Simulation summary

Compound; Space group; Case; Theory; Volume per atom [Å3/atom]; measured
rock-salt SrS; Fm-3m; -; DFT-r2SCAN; 27.7; volume = 27.26 Å³/atom (diffraction)
orthorhombic ordered Sn0.5Ge0.5; Imm2; +1.2% uniaxial strain along [010]; GFN1-xTB (tight binding); 28.4; -